Calculated properties

PBE predicts that HfTa2Mo3C6 (space group Pm) (+5.4% shear strain between [001] and [010]) has a density of states within about 0.4 eV of the Fermi level of 0.379 states/eV per atom.

HSE06 predicts that Ag6GeCrS8 (space group Pm, #6) (biaxially strained by +2% in the (010) plane) has a calculated band gap of 0.68 eV.

PBEsol predicts that Mn2NiCdSb2 (space group R3m, #160) has a lattice constant a of 3.988 Å, a lattice constant c of 26.11 Å, a density of 7.266 g/cm³ and a mean distance to the nearest neighbour of 2.568 Å.

PET-OMat-S (machine-learned potential) predicts that InGaAl2P4 (space group P3m1) (+3% biaxial strain in the (0001) plane) has a volume of 23.2 Å³ per atom.

PBE predicts that γ-lithium aluminate has an electron effective mass of 0.46 electron masses.

In the lab, LiTaO3 (R3c) shows a band gap of 4.7 eV. HSE06 predicts that lithium tantalate (space group Cmcm, #63) has a calculated band gap of 5.26 eV.

SCAN predicts that ordered Hf0.5Ti0.5N (space group P-6m2, #187) has a calculated band gap of 0.00 eV.

When Mg0.25Zn0.75O (alloy, P63mc) is measured, the band gap is 3.83 eV (film, optical absorption). HSE06@PBE gives ordered Mg0.25Zn0.75O (space group P3m1, #156) a calculated smallest direct gap of 2.989 eV.

PBEsol predicts that an isolated sheet of SnGeBi4Te8 has an electron affinity of 4.35 eV.

PBE gives SmTiO2S (space group P4/mmm, #123) a magnetic moment of 1.15 μB per atom.

Experiment gives SnO (P4/nmm) a volume of 18.13 Å³/atom (296 K, diffraction). LDA gives α-SnO (space group P4/nmm) a volume of 16.4 Å³ per atom.

PET-OMAD-S (machine-learned potential) gives AlPO4 (space group P63mc) (-2.4% biaxial strain in the (0001) plane) an energy relative to the unstrained cell of 12.79 meV/atom and a mean in-plane stress, positive in tension of -4.831 GPa.

r2SCAN predicts that a sheet of Mo3ReS8 has a density of states within about 0.2 eV of the Fermi level of 0.282 states/eV per atom.

PBEsol gives HfZrTi2Si4 (space group Pm, #6) (biaxially strained by +2.25% in the (010) plane) a lattice constant a of 5.237 Å, a lattice constant b of 3.636 Å, a lattice constant c of 6.862 Å, a density of 6.072 g/cm³, a mean distance to the nearest neighbour of 2.538 Å and a shortest distance from Hf to its first shell of neighbours of 2.654 Å.

PBEsol gives KAgH2O2 (space group Pm, #6) (remark: doubtful) a hole mass (harmonic mean over directions) of 2.733 m_e.

PBEsol gives ScGaO3 (space group R3c) (on the lattice of InGaO3) a lowest optical phonon at the zone centre (negative if imaginary) of 150.8 cm⁻¹.

r2SCAN gives a sheet of WS2 (-1% biaxial strain in its plane) an ionization energy of 5.90 eV.

PBEsol predicts that LiMg2O4 (space group Imma) has a density of 2.696 g/cm³, a mean distance to the nearest neighbour of 1.837 Å, a lattice constant a of 5.711 Å, a lattice constant b of 6.481 Å, a lattice constant c of 7.957 Å and a mean distance from the Mg site to its first shell of neighbours of 2.094 Å.

PBEsol gives ordered Ta1.5Nb0.5O5 (space group Cm, #8) a shortest distance from Nb to its first shell of neighbours of 1.875 Å and a longest distance from Nb to its first shell of neighbours of 2.247 Å.

r2SCAN predicts that LiCaGaAs2 (space group P3m1, #156) (biaxially strained by -1.2% in the (0001) plane) has a volume of 21.0 Å³ per atom.

PBE predicts that HfZr2TiS8 (space group P-4m2, #115) has a volume of 20.1 Å³ per atom.

PBE predicts that KAgO (space group I4/mmm, #139) has an electron effective mass of 0.61 electron masses.

MACE-MPA-0+D3(BJ) (machine-learned potential) gives Y3GaO6 (space group Cmc21, #36) a volume of 13.4 Å³ per atom.

TPSS predicts that TiAlAs2 (space group P-4m2, #115) has a density of states within about 0.2 eV of the Fermi level of 0.734 states/eV per atom, a mean Fermi velocity of 2.114 10⁵ m/s, a spin polarisation near the Fermi level of 88.66 % and a largest spin moment on one atom of 0.797 μB.

PBEsol predicts that Ba2ZrTiO6 (space group Fm-3m) (+1% uniaxial strain along [110]) (remark: doubtful) has a hole mass (harmonic mean over directions) of 1.214 m_e.

PBE predicts that ordered Hf0.5Zr0.5O2 (space group P21/m, #11) (under biaxial strain of -1.5% in the (010) plane, other dimensions fixed) (remark: doubtful: the differences between the cells may be largely numerical noise or rounding) has an electron effective mass of 0.86 electron masses.

SevenNet-0 (machine-learned potential) gives Au2O3I (space group R-3m) a lowest optical phonon at the zone centre (negative if imaginary) of -127.5 cm⁻¹.

Experimentally, unstrained BiAlO3 (perovskite, R3c) has a density of 8.201 g/cm³ (from unit-cell volume). PBE predicts that BiAlO3 (space group R3m, #160) (+1.5% strain applied along the [11-20] axis) has a lattice constant c of 6.786 Å, a density of 8.147 g/cm³, a mean distance to the nearest neighbour of 1.956 Å, a shortest distance from Bi to its first shell of neighbours of 2.265 Å, a longest distance from Bi to its first shell of neighbours of 2.300 Å and a mean transverse strain of -0.333 %.

PET-OMat-S (machine-learned potential) gives La3ScBr3 (space group Pm-3m, #221) (remark: without LO-TO splitting) a highest zone-center phonon of 154 cm⁻¹.

PBE predicts that cesium selenide (space group P21/c, #14) has a shortest distance from Cs to another atom of 3.572 Å.

r2SCAN predicts that HfSn2N4 (space group Pm, #6) (remark: doubtful) has a hole mass (harmonic mean over directions) of 1.439 m_e.

Experimentally, unstrained Cs2PbCl6 (Fm-3m) has a volume of 31.57 Å³/atom (diffraction). RPBE gives vacancy-ordered double perovskite cesium hexachloroplumbate(IV) (+2.25% strain applied along the [111] axis) a volume of 36.7 Å³ per atom.